Computed values

the nickel chromium fluoride NiCrF6 (No. 148) was studied in r2SCAN+U, where its calculated least direct gap equals 1.12 eV. Within HSE06, Sb2O2S (Cc) is found to have a calculated least direct gap of 3.42 eV and a calculated band gap with spin-orbit coupling of 3.15 eV. NaLi2B2O4F (No. 15) was studied in r2SCAN, where its calculated least direct gap equals 6.43 eV. Within r2SCANh, the bismuth tantalum oxide BiTaO4 (No. 88) is found to have a calculated least direct gap of 4.72 eV, a density of 9.47 g/cm³ and an energy above competing phases of 77 meV/atom. Measurements on BiTaO4 (P-1) find a band gap of 2.77 eV (powder, UV-visible diffuse reflectance). Measurements on BiTaO4 (phase not stated) find a density of 9.149 g/cm³ (from XRD lattice parameters). BeF2 (P63/mmc) was studied in HSE06, where its calculated least direct gap equals 10.05 eV. the lithium manganese fluoride Li2MnF6 (No. 136) was studied in r2SCANh, where its calculated least direct gap equals 4.74 eV and its density equals 3.37 g/cm³. LaMgBeH7 (P1) was studied in HSE06, where its calculated least direct gap equals 3.74 eV. AgSbCl (P-3m1) was studied in HSE06, where its calculated least direct gap equals 1.21 eV. Within r2SCAN+rVV10, the rubidium tantalum sulfide Rb3TaS4 (No. 62) is found to have a calculated least direct gap of 3.18 eV. Within r2SCAN+rVV10, the potassium fluoride K35F39 (No. 10) (treated as non-magnetic) is found to have a calculated least direct gap of 1.88 eV. Hf3TeSe5 (No. 8) was studied in HSE06, where its calculated least direct gap equals 1.75 eV. MnSiF6 (No. 163) was studied in r2SCAN+U, where its calculated least direct gap equals 5.80 eV. Within HSE06, the sodium bismuth fluoride NaBiF6 (No. 148) is found to have a calculated least direct gap of 5.33 eV. RbAgBi2Se4 (R-3m) was studied in r2SCAN+rVV10, where its calculated least direct gap equals 1.37 eV. Li5GeN3 (No. 44) was studied in HSE06, where its calculated least direct gap equals 3.06 eV. Within HSE06, As2Te10Cl4 (No. 1) is found to have a calculated least direct gap of 1.25 eV. Within r2SCAN+U+rVV10, FeNBr2 (No. 5) is found to have a calculated least direct gap of 2.74 eV. Within r2SCAN, Na3GaGeO5 (No. 33) is found to have a calculated least direct gap of 3.46 eV. Within HSE06, Li4SiO3(O2) (P21/m) is found to have a calculated least direct gap of 6.18 eV. GePH (P213) was studied in HSE06, where its calculated least direct gap equals 3.16 eV. the lutetium aluminum oxide LuAl3O6 (No. 146) was studied in r2SCAN, where its calculated least direct gap equals 5.98 eV. Within PBE, the lithium tin sulfide Li2SnS3 (No. 36) is found to have a calculated least direct gap of 2.11 eV. In the lab, Li2SnS3 (C2/c) shows a band gap of 2.38 eV. Within HSE06, CaB2O4 (P21/c) is found to have a calculated least direct gap of 8.40 eV and a density of 3.33 g/cm³. Measurements on CaB2O4 (calciborite, Pccn) find a density of 2.89 g/cm³ (calculated from X-ray cell). Within HSE06, Mn2SeS (No. 122) is found to have a calculated least direct gap of 3.23 eV.